Simulation summary

r²SCAN gives AlSc₃N₄ (I-43m) a mean atomic volume of 10.7 Å^3/atom.
r²SCAN predicts that BeLiP (P4/nmm) has a mean atomic volume of 13.0 Å^3/atom. Experiment gives BeLiP (P4/nmm) a volume of 13.15 Å³/atom (diffraction).
r2SCAN+rVV10 gives CoMgS₂ (P2₁/m) a mean atomic volume of 16.5 Å^3/atom.
r²SCAN gives Ni2TaSi (Pmc21) a mean atomic volume of 12.3 Å^3/atom.
r²SCAN gives aluminum monofluoride (P1) a mean atomic volume of 12.8 Å^3/atom.
r²SCAN gives Al₂Cu₂Mn₂Ba₅As₆Te₂ (I-4m2) a mean atomic volume of 25.6 Å^3/atom.
r2SCAN+U predicts that Fe₁₂BaCs₂O₂₀ (Fm-3) has a mean atomic volume of 16.0 Å^3/atom.
r2SCAN+rVV10 gives MoV₂Se₆ (P6₃/mmc) a mean atomic volume of 20.6 Å^3/atom.
r2SCAN+rVV10 gives PdMgSb₂Te₂ (P2₁) (without spin polarization) a mean atomic volume of 25.9 Å^3/atom.
r²SCAN gives calcium fluoride (Fddd) a mean atomic volume of 13.1 Å^3/atom. Experiment gives CaF2 (Fm-3m) a volume of 13.59 Å³/atom (diffraction).
r²SCAN gives Ta₂CrS₂ (I4/mmm) a mean atomic volume of 16.9 Å^3/atom.
r²SCAN gives Ba₂Sr₂CaB₃O₉Cl (C222₁) a mean atomic volume of 15.2 Å^3/atom.
r²SCAN predicts that Bi₃Al₂K₃ (Cmcm) (without spin polarization) has a mean atomic volume of 34.7 Å^3/atom.
r²SCAN gives Ca2BN2H (Pnma) a mean atomic volume of 13.9 Å^3/atom. In experiments on Ca2BN2H (Pnma), the volume is 14.04 Å³/atom (diffraction).
r2SCAN+rVV10 predicts that Se₂Br (C2/m) has a mean atomic volume of 27.8 Å^3/atom.
r²SCAN predicts that MnSrN₂ (I-42d) has a mean atomic volume of 14.1 Å^3/atom.
r2SCAN+U gives TiNi₃O₅ (P3) a mean atomic volume of 9.8 Å^3/atom.
r²SCAN predicts that Cu₃SrO₃ (Cmmm) has a mean atomic volume of 12.9 Å^3/atom.
r²SCAN predicts that Co2ZnSi (P-6m2) has a mean atomic volume of 11.5 Å^3/atom.
r²SCAN predicts that In₂CuNiCo₂Zr₂ (P-4m2) has a mean atomic volume of 15.8 Å^3/atom.
r²SCAN gives Sn₂Nb₂Zr₂ScSi (Ima2) a mean atomic volume of 19.9 Å^3/atom.
r²SCAN predicts that PbTcNa₂ (P-6m2) has a mean atomic volume of 25.1 Å^3/atom.
r²SCAN gives LaCu3O6 (R-3m) a mean atomic volume of 14.1 Å^3/atom.
r²SCAN gives CrBrCl₂ (Cmcm) a mean atomic volume of 27.1 Å^3/atom.
r²SCAN predicts that Fe₃Mo₄Si₅ (Amm2) (without spin polarization) has a mean atomic volume of 12.2 Å^3/atom.
r²SCAN gives Mn6Cu2Ga (I4/mmm) a mean atomic volume of 13.7 Å^3/atom.
GGA-PBEsol predicts that fluorite-type CoSi2 (Fm-3m) has a mean atomic volume of 12.5 Å^3/atom. Experiment gives it a volume of 12.87 Å³/atom (diffraction).
r2SCAN+rVV10 gives Pb₅O₄ (P4/n) a mean atomic volume of 21.3 Å^3/atom.
r²SCAN predicts that Be₁₇Ru₂ (R-3m) has a mean atomic volume of 8.6 Å^3/atom.
r2SCAN+U+rVV10 predicts that ScFeSb₂O₆ (Pcc2) has a mean atomic volume of 13.8 Å^3/atom.
r²SCAN gives Ag₂Y₂CaO₅ (C2/m) a mean atomic volume of 16.0 Å^3/atom.
r²SCAN predicts that Ba8Sc2Cr4Hf5V2As2O20 (P4/mmm) has a mean atomic volume of 15.6 Å^3/atom.